Calculated properties

Formula  Symmetry  Case  Method  Remark  Result  observed
tetragonal NiAg2Zn5  I4/mmm  -  r²SCAN  -  lattice parameter along the a axis 4.021 angstrom; unit-cell edge length c 13.93 angstrom; density ρ 8.867 g/cm3; average nearest-neighbor distance 2.594 angstrom; smallest interatomic separation 2.552 angstrom  -
monoclinic ZrTiSe4  P2/m  -  rVV10  -  lattice parameter along the a axis 6.108 angstrom; length of lattice vector b 3.706 angstrom; unit-cell edge length c 6.426 angstrom  -
rhombohedral KHS  R3m  Sr substituting for K, 1 in 12  PBEsol  -  lattice parameter along the a axis 4.888 angstrom; unit-cell edge length c 9.588 angstrom; ⟨d⟩ from the doped site to its 3 NNs 3.052 angstrom; relative variation of the volume per atom -1.294 %  -
Zr3Sn  -  (001)-oriented slab, about 10 Å thick  PBEsol  -  lattice parameter along the a axis 6.555 angstrom; length of lattice vector b 10.22 angstrom; average nearest-neighbor distance 2.979 angstrom; height difference Δz between the highest and lowest atoms 8.124 angstrom  -
Hf2PdNi3Al2  P3m1  -  r²SCAN  -  lattice parameter along the a axis 4.100 angstrom; unit-cell edge length c 8.179 angstrom  -
orthorhombic La2Au4Ga3Si  C222  -  r²SCAN  -  lattice parameter along the a axis 6.331 angstrom; length of lattice vector b 6.333 angstrom; unit-cell edge length c 10.26 angstrom  -
1T-HfS2  P-3m1  -  r2SCAN+D3(BJ)  -  lattice parameter along the a axis 3.629 angstrom; unit-cell edge length c 5.879 angstrom  a = 3.635, c = 5.856 Å
gamma-GaSe  R3m  Re substituting for Ga (site 2 of 2), 12.5% Re  r2SCAN+rVV10  doubtful: the run may have ended in a false, metastable or unconverged electronic or spin state  lattice parameter along the a axis 3.770 angstrom; unit-cell edge length c 23.81 angstrom; ⟨d⟩ from the doped site to its 4 NNs 2.401 angstrom; relative variation of the volume per atom -0.416 %  -
hexagonal YPtAs  P63/mmc  Ca substituting for Y (site 2 of 2), 6.25% Ca  r²SCAN  -  lattice parameter along the a axis 4.266 angstrom; unit-cell edge length c 15.42 angstrom; ⟨d⟩ from the doped site to its 12 NNs 3.142 angstrom; relative variation of the volume per atom 0.252 %  -
Sc2RuSn  P4/mmm  -  r²SCAN  -  lattice parameter along the a axis 3.282 angstrom; unit-cell edge length c 7.248 angstrom; density ρ 6.585 g/cm3; average nearest-neighbor distance 2.864 angstrom; smallest interatomic separation 2.775 angstrom  -
trigonal Ta3W2Mo  P3m1  -  r²SCAN  -  lattice parameter along the a axis 4.584 angstrom; unit-cell edge length c 5.521 angstrom  -
clinohedrite (CaH2ZnSiO5)  -  N substituting for O (site 5 of 5), 1 in 20  r²SCAN  -  lattice parameter along the a axis 5.149 angstrom; length of lattice vector b 15.94 angstrom; unit-cell edge length c 5.406 angstrom; ⟨d⟩ from the doped site to its 2 NNs 1.759 angstrom; relative variation of the volume per atom 1.044 %  -
CaMo6S8  R-3  -  r²SCAN  -  lattice parameter along the a axis 9.245 angstrom; unit-cell edge length c 11.37 angstrom  a = 9.19, c = 11.29 Å (rhombohedral, hexagonal axes)
monoclinic Nb3WSeTe7  Cm  Sb substituting for Se, 1 in 4  rVV10  doubtful: the cells may differ in a second way, such as a distortion that only some of them made, so their differences needn't come from the stated change  lattice parameter along the a axis 6.382 angstrom; length of lattice vector b 3.685 angstrom; unit-cell edge length c 27.63 angstrom; relative variation of the volume per atom 0.114 %  -
A15 Nb3Si  Pm-3n  Au substituting for Si, 1 in 8  r²SCAN  -  lattice parameter along the a axis 5.117 angstrom; ⟨d⟩ from the doped site to its 12 NNs 2.927 angstrom; relative variation of the volume per atom 1.060 %  -
tetragonal Hf4Zr3C2N5  I4mm  O substituting for C (next to 6 Hf), 10% O  r²SCAN  -  lattice parameter along the a axis 3.240 angstrom; unit-cell edge length c 32.11 angstrom; ⟨d⟩ from the doped site to its 6 NNs 2.369 angstrom; relative variation of the volume per atom -0.113 %  -
tetragonal RhCu  I41/amd  -  r²SCAN  -  lattice parameter along the a axis 3.703 angstrom; unit-cell edge length c 7.427 angstrom; density ρ 10.85 g/cm3; average nearest-neighbor distance 2.619 angstrom; smallest interatomic separation 2.619 angstrom  -
tetragonal MgZnO2  I-42d  Mn substituting for Zn, under +0.75% of biaxial strain in the (001) plane, 1 in 8  PBEsol  -  lattice parameter along the a axis 4.576 angstrom; unit-cell edge length c 9.125 angstrom; ⟨d⟩ from the doped site to its 4 NNs 2.021 angstrom; relative variation of the volume per atom 0.402 %  -
tetragonal LaPdGa2Al4  P4/mmm  Cu substituting for Pd, 1 in 4  r²SCAN  -  lattice parameter along the a axis 4.288 angstrom; unit-cell edge length c 8.149 angstrom; ⟨d⟩ from the doped site to its 8 NNs 2.528 angstrom; relative variation of the volume per atom -0.564 %  -
cotunnite PbCl2  Pnma  -  HSE06  -  lattice parameter along the a axis 7.950 angstrom; length of lattice vector b 4.186 angstrom; unit-cell edge length c 10.22 angstrom; density ρ 5.431 g/cm3; average nearest-neighbor distance 2.839 angstrom; smallest interatomic separation 2.825 angstrom  a = 7.608, b = 4.525, c = 9.03 Å (diffraction, on the paper's own axes), density = 5.84 g/cm³ (290 K)
B20 PtAl  P213  vanadium substituting for Al, 1 in 32  r²SCAN  -  lattice parameter along the a axis 4.882 angstrom; ⟨d⟩ from the doped site to its 7 NNs 2.602 angstrom; relative variation of the volume per atom 0.183 %  -
rhombohedral Sc3ZnN  R-3c  -  r²SCAN  -  lattice parameter along the a axis 6.179 angstrom; unit-cell edge length c 15.18 angstrom; density ρ 4.253 g/cm3; average nearest-neighbor distance 2.325 angstrom; smallest interatomic separation 2.205 angstrom  -
monoclinic Mo3Al8  C2/m  Zn substituting for Al (site 4 of 4), 1 in 24  r²SCAN  -  lattice parameter along the a axis 9.168 angstrom; length of lattice vector b 3.641 angstrom; unit-cell edge length c 10.00 angstrom; ⟨d⟩ from the doped site to its 12 NNs 2.751 angstrom; relative variation of the volume per atom -0.210 %  -
Pd7In  Fm-3m  Zn substituting for In, 1 in 4  r²SCAN  -  lattice parameter along the a axis 7.870 angstrom; ⟨d⟩ from the doped site to its 12 NNs 2.743 angstrom; relative variation of the volume per atom -1.175 %  -